{"formula": "Pb3ZrHf2O9", "sg": "P4/mmm", "xc": "vdW-DF", "calculated band gap [eV]": 2.56}
{"formula": "TiTaAl2", "sg": "Pmmm", "xc": "PET-OMat-S (machine-learned potential)", "volume per atom [Å³ per atom]": 16.5}
{"formula": "Ni3Fe", "sg": "Pmmn", "case": "+2% biaxial strain in the (001) plane", "xc": "PET-OMat-S (machine-learned potential)", "volume per atom [Å³ per atom]": 11.3, "observed": "unstrained Ni3Fe (Pm-3m): volume = 11.14 Å³/atom (diffraction)"}
{"formula": "lonsdaleite (carbon)", "sg": "P6_3/mmc, No. 194", "case": "under biaxial strain of +1% in the (0001) plane", "xc": "HSE06@PBE", "calculated band gap [eV]": 4.42, "observed": "unstrained C (phase not stated): band gap = 5.48 eV (0 K, indirect)"}
{"formula": "Cd7S2Se5", "sg": "R3m", "xc": "DFT (PBE)", "theoretical density [g/cm³]": 5.145, "average nearest-neighbour interatomic distance [Å]": 2.638, "lattice parameter along the a axis [Å]": 4.330, "unit-cell edge length c [Å]": 74.30, "Cd-site bond length averaged over the 4 nearest neighbours [Å]": 2.653}
{"formula": "mercury(II) telluride", "sg": "P3_221, No. 154", "xc": "PET-OMat-S (machine-learned potential)", "isotropic shear modulus μ (Hill approximation) [GPa]": 8.29, "Young's modulus (Voigt–Reuss–Hill average) [GPa]": 20.07, "elastic modulus C11 [GPa]": 20.46, "elastic modulus C12 [GPa]": 2.24, "elastic modulus C13 [GPa]": 8.48, "elastic modulus C33 [GPa]": 29.19, "observed": "HgTe (F-43m): shear modulus = 14.7 GPa, Young's modulus = 39.4 GPa (290 K, Hill average from single-crystal stiffnesses)"}
{"formula": "InAlPAs", "sg": "R3m", "case": "+1% biaxial strain in the (0001) plane", "xc": "DFT (PBEsol)", "E(ε) − E(0) [meV atom⁻¹]": 2.076, "average in-plane stress (tensile positive) [GPa]": 1.385}
{"formula": "BaSrHf2O6", "sg": "Imm2, No. 44", "xc": "DFT (r2SCAN)", "longest Sr–neighbour distance in the first coordination sphere [Å]": 2.714}
{"formula": "Pb2SnNbO6", "sg": "P4/mmm, No. 123", "case": "pressure: 15 GPa", "xc": "DFT (PBE)", "calculated band gap [eV]": 0.00}
{"formula": "AuNi3", "sg": "R-3m, No. 166", "xc": "PET-OMat-S (machine-learned potential)", "lowest Γ-point phonon frequency excluding acoustic modes (imaginary reported as negative) [1/cm]": 63.66}
{"formula": "GeCo", "sg": "Pm-3m, No. 221", "case": "without spin polarization", "xc": "DFT-LDA", "remark": "doubtful", "density of electronic states g(E) within roughly 0.4 eV on either side of the Fermi level [states/eV per atom]": 1.054}
{"formula": "PbMg5S3Se3", "sg": "Cm", "xc": "DFT-LDA", "remark": "doubtful: it includes the strain energy of another functional's geometry", "E_f [eV/atom]": -1.17}
{"formula": "ordered CdS0.5Se0.5", "sg": "P3m1, No. 156", "xc": "PW91", "calculated band gap [eV]": 0.62}
{"formula": "BAlAs2", "sg": "P-4m2, No. 115", "xc": "DFT (PBE)", "isotropic shear modulus μ (Hill approximation) [GPa]": 61.24, "Young's modulus (Voigt–Reuss–Hill average) [GPa]": 149.4, "elastic modulus C11 [GPa]": 175.8, "elastic modulus C12 [GPa]": 24.08, "elastic modulus C13 [GPa]": 56.31}
{"formula": "InVSe4", "sg": "Pmn21", "case": "-1.6% biaxial strain in the (001) plane", "xc": "PBE+D3(BJ)", "E(ε) − E(0) [meV atom⁻¹]": 3.973, "average in-plane stress (tensile positive) [GPa]": -1.708}
{"formula": "PbSn4Te5", "sg": "I4/mmm, No. 139", "case": "under biaxial strain of +2% in the (100) plane", "xc": "DFT (r2SCAN)", "volume per atom [Å³ per atom]": 33.8}
{"formula": "InY2AlN4", "sg": "P-4m2, No. 115", "case": "-0.5% [100] uniaxial strain", "xc": "DFT (PBE)", "E(ε) − E(0) [meV atom⁻¹]": 0.112, "tension-positive uniaxial stress [GPa]": -0.481}
{"formula": "HgIn5", "sg": "P-6m2", "xc": "DFT (r2SCAN)", "density of electronic states g(E) within roughly 0.2 eV on either side of the Fermi level [states/eV per atom]": 0.421}
{"formula": "ordered Hf0.5Zr0.5S2", "case": "two-dimensional crystal", "xc": "SCAN", "ionization potential [eV]": 6.69}
{"formula": "CsSnBr3", "sg": "Pm-3m", "case": "on the lattice of CsSnI3", "xc": "DFT (r2SCAN)", "isotropic shear modulus μ (Hill approximation) [GPa]": 5.94, "Young's modulus (Voigt–Reuss–Hill average) [GPa]": 14.06, "elastic modulus C11 [GPa]": 17.67, "elastic modulus C12 [GPa]": 2.24, "elastic modulus C44 [GPa]": 4.99}
{"formula": "ordered In0.5Ga0.5P", "sg": "P-4m2, No. 115", "case": "fixed InGaAs2 cell", "xc": "DFT (PBE)", "isotropic shear modulus μ (Hill approximation) [GPa]": 32.23, "Young's modulus (Voigt–Reuss–Hill average) [GPa]": 71.90, "elastic modulus C11 [GPa]": 78.38, "elastic modulus C12 [GPa]": 1.48, "elastic modulus C13 [GPa]": 13.73, "elastic modulus C33 [GPa]": 65.72}
{"formula": "VNBr", "sg": "Cmmm, No. 65", "case": "pressure: 6 GPa", "xc": "DFT (PBEsol)", "density of electronic states g(E) within roughly 0.2 eV on either side of the Fermi level [states/eV per atom]": 0.468, "degree of spin polarisation around EF [%]": 53.84, "maximum local spin moment [Bohr magnetons]": 0.858}
{"formula": "LiLuO2", "sg": "I41/amd", "xc": "DFT (PBEsol)", "remark": "doubtful", "calculated direct gap Eg,dir [eV]": 4.659}
{"formula": "LiNiTiO4", "sg": "C2/c", "xc": "PBE+U", "volume per atom [Å³ per atom]": 10.3}